Calculated properties

Calculations on Ca₂N in R3̄m with DFT (PBEsol) yield an e-ph-limited resistivity at 300 K, minimised over current direction of 7.61 μΩ cm, a resistivity anisotropy ρ_max/ρ_min of 15.94, a ρ_ph(77 K) from Ziman's resistivity formula of 1.01 μΩ cm, a relative temperature coefficient of the electron-phonon resistivity, d(ln ρ)/dT, at 300 K of 0.41 % per K, an electron mean free time in the Drude model at 300 K of 61.2 fs and a DFT-PBEsol intraband plasma frequency of 2.69 eV. In experiments on Ca2N (R-3m), the plasma energy is 2.78 eV (Drude-Lorentz fit to reflectivity).
With r²SCAN+rVV10, we obtain for BaTlBi in P3m1 an enthalpy of formation of -0.76 eV/atom.
Calculations on rock-salt ThN in Fm3̄m with DFT (PBE) yield an enthalpy of formation of -1.54 eV/atom. When ThN (Fm-3m) is measured, the formation enthalpy is -93.5 kcal/mol (single crystal, 298 K).
With r²SCAN+rVV10, we obtain for Pd₅AgP in P4/mmm a V/N of 15.1 Å3/atom.
Calculations on BaSi₆ in Cmcm with DFT (r2SCAN) yield a V/N of 20.1 Å3/atom. In the lab, it shows a volume of 19.84 Å³/atom (293 K, diffraction).
With DFT (r2SCAN), we obtain for NaLiHgS₂ in P3m1 a V/N of 20.6 Å3/atom.
Calculations on matlockite-type PbBrF with DFT (r2SCAN) yield a largest principal effective mass of holes of 1.10 m0, an energy separation to the next band at the valence band maximum of 0.76 eV, a minimum CB to CB+1 separation ΔE_min around the CBM of 1.59 eV, a minimum splitting between the top two valence bands near the VBM of 0.50 eV, an average effective mass of the heavier carrier (r2SCAN) of 1.09 m0 and an average effective mass m* of the heavier carrier relative to that of the lighter carrier, calculated with r²SCAN of 2.59.
Calculations on NaNbO₂ in P6̄m2 with DFT (r2SCAN) yield a V/N of 10.9 Å3/atom. Measurements on NaNbO2 (P63/mmc) find a volume of 11.01 Å³/atom (diffraction).
Calculations on LaYSiI₂ in C2/m with r²SCAN+rVV10 yield a transport spin polarisation P_t (negative for minority spin) of 0.0 %, an rms Fermi velocity of 2.66 10⁵ m/s, a minimum plasma energy ħω_p over all directions of 0.65 eV, a resistivity–MFP product of 51.9 10⁻¹⁶ Ω m², a product of bulk resistivity and mean free path along the most favourable axis of 23.3 10⁻¹⁶ Ω m² and a ρλ along the worst axis of 162.4 10⁻¹⁶ Ω m².
With hybrid DFT (HSE06), we obtain for TlBiTi₂O₆ in R3m a calculated smallest direct band-gap energy E_g,dir of 2.37 eV, a calculated energy gap including spin-orbit interaction of 2.18 eV, a ρ_calc of 7.71 g/cm³ and an energy relative to competing phases of 116 meV/atom.
Calculations on BiInSe₃ in R3m with r²SCAN with spin-orbit coupling yield a uniaxial spin fraction at the CB edge (r2SCAN) of 50 %, a r²SCAN spin-splitting energy ΔE at the CBM of 73 meV, a spin splitting at the top of the valence band with the r2SCAN meta-GGA of 91 meV, a coefficient of the k-linear term in the conduction-band-edge spin splitting calculated with r2SCAN of 1.26 eV Å and a valence-band-edge valley splitting calculated with r²SCAN of 91 meV.
Calculations on Lu₂RuZn in P4/mmm with DFT (r2SCAN) yield a V/N of 19.6 Å3/atom.
With r²SCAN+rVV10, we obtain for Cs₂RbKI₄ in Pmm2 a calculated smallest direct band-gap energy E_g,dir of 4.26 eV.
With r²SCAN with the coupling to phonons, we obtain for Pt₄PbSb₃ in Imm2 a r2SCAN Sommerfeld coefficient of 11.91 mJ/(mol K²).
With hybrid DFT (HSE06), we obtain for CsBi₂ClF₆ in Amm2 a calculated smallest direct band-gap energy E_g,dir of 5.87 eV.
Calculations on RbAuI₃ in C2/m with r²SCAN+rVV10 yield a V/N of 39.8 Å3/atom. When it is measured, the volume is 40.85 Å³/atom (295 K, diffraction).